Calculated properties

Compound; Space group; Case; Method; Result; expt.
Sc3GaS2; Immm, No. 71; -; r2SCAN meta-GGA; "interband ε2 (3 eV) 9.2; interband ε2 (5 eV) 4.6"; -
Mn2Co2NiRhAl2; P-4m2, No. 115; -; r2SCAN meta-GGA; mean interband ε2 from 800 to 2500 nm 21; -
Ba3Au3Zn2; Cmcm; -; r2SCAN meta-GGA; "field gradient Vzz (Zn) 6.68 ×10²¹ V/m²; field gradient's asymmetry (Zn) 0.10; quadrupole coupling size (Zn) 19.7 MHz; highest NQR line (Zn) 5.90 MHz"; -
CsRbBrCl; F-43m, No. 216; -; r2SCAN+rVV10 shifted to the HSE06 gap; "refractive index at long wavelengths 1.70; electronic permittivity 2.88; refractive index at 589 nm 1.72; Abbe number 43; onset of direct absorption at 1 per μm 6.08 eV; theoretical onset above band gap 0.04 eV"; -
Ag7Au3Sn; P3m1, No. 156; -; r2SCAN meta-GGA; "unscreened plasma energy of free electrons 5.36 eV; least unscreened plasma energy over polarisations 4.95 eV; plasmonic quality −ε1/ε2 at 633 nm 1.9; sunlight absorbed by an opaque piece 22 %; daylight through a 10 nm film 40 %; width of hyperbolic range 0.00 eV"; -
NbFe2Ni8; C2/m; -; r2SCAN meta-GGA; energy of formation -0.10 eV per atom; -
CrF5 (chromium pentafluoride); Pnma, No. 62; -; HSE06 hybrid DFT; theoretical band gap 3.09 eV; -
Tl3Mg2PaSe6; C2/m, No. 12; -; r2SCAN+rVV10; "mean Bader charge (Tl) 0.56 e; mean Bader charge (Mg) 1.68 e; mean Bader charge (Pa) 2.17 e; mean Bader charge (Se) -1.20 e"; -
Ti2Pd2Pt; Cmcm, No. 63; -; r2SCAN meta-GGA; "absorption of a small sphere in water (400 to 700 nm) 9.3 μm²/μm³; absorption of a small sphere in water (700 to 1350 nm) 5.7 μm²/μm³"; -
MoP2O7; P2_1, No. 4; -; r2SCAN+U; energy of formation -2.35 eV per atom; -
Cu2AuZn3; Cmmm; -; r2SCAN meta-GGA; "permittivity at 633 nm (ε1) -12; permittivity at 633 nm (ε2) 9.3"; -
Ca2RhGa7; P-4m2, No. 115; -; r2SCAN meta-GGA; mean interband ε2 from 800 to 2500 nm 29; -
HfTa2P; Cmcm, No. 63; -; r2SCAN meta-GGA; energy of formation -0.80 eV per atom; -
C2H12B2N2; P2_1/c, No. 14; -; r2SCAN+rVV10; volume 7.1 Å³ per atom; volume 7.55 Å³/atom (100 K, diffraction)
CaIr3Si7; R-3c; -; r2SCAN meta-GGA; energy of formation -0.67 eV per atom; -
Ca2GaN; Cmcm, No. 63; -; r2SCAN meta-GGA; "field gradient Vzz (Ga) 9.59 ×10²¹ V/m²; field gradient's asymmetry (Ga) 0.53; quadrupole coupling size (Ga) 39.6 MHz; highest NQR line (Ga) 20.7 MHz; field gradient Vzz (N) -0.81 ×10²¹ V/m²; field gradient's asymmetry (N) 0.17"; -
Sr2Y2Sn2S; I4/mmm, No. 139; 119Sn Mössbauer parameters; r2SCAN meta-GGA; "isomer shift against CaSnO3 or SnO2 (Sn) 1.83 mm/s; quadrupole splitting (Sn) 0.51 mm/s; field gradient Vzz (Sn) -6.13 ×10²¹ V/m²; field gradient's asymmetry (Sn) 0.00"; -
FeSi2O6; C2/c, No. 15; -; r2SCAN+U+rVV10; "shear modulus 35.5 GPa; Young's modulus 85.9 GPa; Poisson ratio 0.21; density 3.24 g/cm³; hydrostatic bulk modulus 39.4 GPa; universal anisotropy index 4.9"; -
BaZnAl; Cmcm, No. 63; -; r2SCAN+rVV10; "quadrupole coupling size (Zn) 6.43 MHz; highest NQR line (Zn) 1.92 MHz; field gradient Vzz (Al) -0.95 ×10²¹ V/m²; field gradient's asymmetry (Al) 0.07; quadrupole coupling size (Al) 3.36 MHz; highest NQR line (Al) 1.01 MHz"; -
K2ThMo3O12; C2/c; -; r2SCAN meta-GGA; "electrons per atom (filled shells, Mo 4d) 3.4; band centre from the valence band top (filled shells, Mo 4d) -4.17 eV; electrons per atom (filled shells, O 2p) 4.7; band centre from the valence band top (filled shells, O 2p) -2.47 eV"; -
MnPd5Al2; I4/mmm; -; r2SCAN meta-GGA; "elastic constant (C11) 226 GPa; elastic constant (C12) 113 GPa; elastic constant (C13) 143 GPa; elastic constant (C33) 195 GPa; elastic constant (C44) 91.0 GPa; elastic constant (C66) 60.3 GPa"; -
BiNiF5; C2/c, No. 15; -; r2SCAN+U; distance to the next valence band of its spin 0.33 eV; -
RbPtPaSe3; Cmcm, No. 63; -; r2SCAN+rVV10; "electron density of states mass 16 m_e; effective density of conduction states at 300 K 1.6e+21 per cm³; distance to the next conduction band 0.00 eV; hole mass 1.5 m_e; hole density of states mass 3.1 m_e; effective density of valence states at 300 K 1.3e+20 per cm³"; -
SrAl2SiO3N2; P212121; -; r2SCAN meta-GGA; "electron mass (along c) 0.38 m_e; electron mass (along b) 0.41 m_e; electron mass (along a) 0.42 m_e"; -